Computed values

Compound & Symmetry & System & experiment & Functional & Atomic volume [Å³ per atom] \\
\hline
Li4PCl & R-3m & -1.5% biaxial strain in the (0001) plane & - & vdW-DF-cx & 18.1 \\
MoNb2N3 & C2/m & - & - & r2SCAN & 10.7 \\
wurtzite mercury sulfide & P63mc & -3.6% uniaxial strain along [11-20] & unstrained HgS (F-43m): volume 25.05 Å³/atom (diffraction) & BLYP & 28.6 \\
MnFe2Pt3Ni6 & Pmm2 & - & - & PBEsol & 12.0 \\
NaMgSb & P4/nmm & - & volume 27.57 Å³/atom (diffraction) & PET-OMat-S (machine-learned potential) & 28.0 \\
MnP-type FeP & Pnma & +1% biaxial strain in the (010) plane & unstrained FeP (Pnma): volume 11.80 Å³/atom (diffraction) & PBEsol & 11.1 \\
Ga2Al2As3Bi & Pm & - & - & PET-OMat-S (machine-learned potential) & 26.1 \\
CsRbNiF6 & F-43m & - & - & MACE-MPA-0 (machine-learned potential) & 19.5 \\
WMo & Cmmm & +1.6% uniaxial strain along [001] & - & PET-OMat-S (machine-learned potential) & 16.1 \\
TiMo3CN3 & P3m1 & +1.6% biaxial strain in the (0001) plane & - & vdW-DF-cx & 10.2 \\
10H-zinc sulfide & - & -1.5% uniaxial strain along [11-20] & unstrained ZnS (10-layer polytype, P63mc): volume 19.76 Å³/atom (diffraction) & Stillinger-Weber (force field) & 19.7 \\
Si2GeO6 & C222 & -1.6% biaxial strain in the (001) plane & - & PET-OMAD-S (machine-learned potential) & 14.5 \\
2H-gallium antimonide & - & - & - & PBE & 29.9 \\
Cu4In3AlO8 & P2/m & -1% uniaxial strain along [001] & - & r2SCAN & 12.7 \\
cubic potassium bismuthide & - & - & K3Bi (P63/mmc): volume 45.17 Å³/atom (diffraction) & PBEsol & 39.1 \\
KScO2 & R-3m & - & - & MACE-MPA-0 (machine-learned potential) & 14.1 \\
HgZn2SSe2 & Imm2 & - & - & PBE & 24.6 \\
cubic La2O3 & Ia-3 & +1.6% biaxial strain in the (111) plane & unstrained La2O3 (Ia-3): volume 18.62 Å³/atom (diffraction) & r2SCAN+D3(BJ) & 18.6 \\
Ba2AsVO6 & P4/mmm & - & - & PET-OMat-S (machine-learned potential) & 13.4 \\
BC8 tin & - & - & Sn (I41/amd): volume 27.06 Å³/atom (298 K, diffraction) & PBE & 33.3 \\
ordered Mg0.5Cd0.5Te & P4/mmm & -1.5% uniaxial strain along [001] & - & PBE & 27.7 \\
ordered Ga0.5Al0.5P & P-4m2 & +2.4% biaxial strain in the (110) plane & - & PW91 & 21.4 \\
TiNbCo4 & F-43m & -0.75% biaxial strain in the (001) plane & - & PBE & 12.4 \\
Sn2PbSi5 & Cmm2 & - & - & PBEsol & 25.4 \\